wurtzite zinc telluride by GLLB-SC → CBM effective mass 0.10 m_0 [expt.: ZnTe (F-43m): electron mass 0.12 m_e (average weighted mass)]
orthorhombic Ag<sub>2</sub>Sn (Cmcm), on the lattice of Ag2Al by r2SCAN+SOC → D(E) averaged from about 0.2 eV below to about 0.2 eV above E<sub>F</sub> 0.206 states/eV per atom
cubic tin ditelluride (Pa-3), started as pyrite by TASK (remark: doubtful) → D(E) averaged from about 0.4 eV below to about 0.4 eV above E<sub>F</sub> 0.486 states/eV per atom
trigonal Ti<sub>4</sub>TaCrB<sub>4</sub> (P3m1) by HISS (remark: doubtful) → cell volume per atom 13.6 Å^3/atom
monoclinic Ba<sub>3</sub>Au<sub>4</sub>In<sub>2</sub> (C2/m), -0.8% uniaxial strain along [010] by DFT (r2SCAN) → first-shell Ba bond distance (max.) 4.001 Å, mean strain normal to the load axis 0.392 %
orthorhombic HfTa<sub>3</sub>Zr<sub>4</sub> (Cmmm) by DFT-PBEsol → cell volume per atom 20.2 Å^3/atom
tetragonal Li<sub>2</sub>LaYS<sub>4</sub> (I-4m2), on the lattice of Li2YLuS4 by DFT-PBEsol → median optical transition energy 5.606 eV
RuTiTaO6 (P42nm) by DFT-PBEsol → D(E) averaged from about 0.4 eV below to about 0.4 eV above E<sub>F</sub> 0.331 states/eV per atom, spin polarization near the Fermi level -47.92 %, largest local spin magnetic moment μ<sub>spin</sub> 0.736 Bohr magnetons
rhombohedral TaCoSi (R-3m) by DFT-PBEsol → polycrystalline shear modulus in the Voigt-Reuss-Hill approximation 88.16 GPa, Young's modulus E in the Hill approximation 230.0 GPa, C<sub>11</sub> 304.2 GPa, C<sub>12</sub> 134.9 GPa, C<sub>13</sub> 142.8 GPa, C<sub>33</sub> 316.9 GPa
tetragonal Ti<sub>2</sub>TaVN<sub>2</sub> (P4mm), -1.5% biaxial strain in the (100) plane by DFT (LDA) → D(E) averaged from about 0.2 eV below to about 0.2 eV above E<sub>F</sub> 0.443 states/eV per atom, strain energy E<sub>s</sub> 7.735 meV atom⁻¹, average in-plane stress (tensile positive) -6.844 GPa
tetragonal MnV<sub>5</sub>Cr<sub>2</sub> (I4/mmm) by DFT-PBEsol → D(E) averaged from about 0.2 eV below to about 0.2 eV above E<sub>F</sub> 1.045 states/eV per atom, Young's modulus E in the Hill approximation 155.3 GPa, C<sub>11</sub> 392.1 GPa, C<sub>12</sub> 154.8 GPa, C<sub>13</sub> 152.2 GPa, C<sub>33</sub> 394.4 GPa
PtPd5As (P4/mmm), -1.5% biaxial strain in the (001) plane by DFT (r2SCAN) → (001) out-of-plane strain 1.911 %
ZnIn3AsSe4 (P1), P1 order with 39% unlike pairs by DD-RSH-CAM → calculated bandgap energy 1.64 eV
Mn3WO6 (R-3) by rSCAN (remark: not the ground state) → hole eff. mass (directional harmonic avg.) 2.353 m_0, largest local spin magnetic moment μ<sub>spin</sub> 4.482 Bohr magnetons [expt.: Mn3WO6 (Ni3TeO6-type, R3): ordered moment 4.4 μB (for Mn, 5 K, neutron powder diffraction)]
tetragonal Au<sub>3</sub>TaTe<sub>4</sub> (P-42m), +2% biaxial strain in the (001) plane by optB88-vdW → D(E) averaged from about 0.2 eV below to about 0.2 eV above E<sub>F</sub> 0.101 states/eV per atom
trigonal W<sub>2</sub>MoSe<sub>4</sub>Te<sub>2</sub> (P3m1) by DFT (LDA) → calculated bandgap energy 0.61 eV
trigonal ordered SnCdSe<sub>0.5</sub>Te<sub>1.5</sub> (P3m1) by rev-vdW-DF2 → E<sub>f</sub> -0.14 eV atom⁻¹
monoclinic VMo<sub>3</sub>S<sub>7</sub>Se (Cm) by HSE06+D3(BJ) (remark: doubtful: it includes the strain energy of another functional's geometry) → E<sub>f</sub> -1.00 eV atom⁻¹
trigonal AlSnSb (P-3m1), on the lattice of AlGeSb by DFT (r2SCAN) → average nearest-neighbor distance ⟨d<sub>NN</sub>⟩ 2.578 Å, average Sn-site bond length (4 nearest neighbors) 2.677 Å
monoclinic Rb<sub>4</sub>BeAsP (Cm) by r2SCAN+D3(BJ)-ATM → CBM effective mass 0.30 m_0
tetragonal Sr<sub>2</sub>NiO<sub>2</sub>Cl<sub>2</sub> (I4/mmm), spins ferromagnetic by DFT (LDA) → D(E) averaged from about 0.4 eV below to about 0.4 eV above E<sub>F</sub> 0.486 states/eV per atom, spin polarization near the Fermi level -46.52 %, largest local spin magnetic moment μ<sub>spin</sub> 0.507 Bohr magnetons
tetragonal IrPt<sub>4</sub>Al<sub>5</sub> (P4/mmm) by vdW-DF3-opt1 → calculated bandgap energy 0.00 eV
monoclinic MnAu<sub>3</sub>Cu (C2/c) by hybrid DFT (HSE06) → D(E) averaged from about 0.2 eV below to about 0.2 eV above E<sub>F</sub> 0.253 states/eV per atom, spin polarization near the Fermi level -12.51 %, largest local spin magnetic moment μ<sub>spin</sub> 4.426 Bohr magnetons
Ga2GeN (P63/mmc) by RPA@r2SCAN → E<sub>f</sub> 0.24 eV atom⁻¹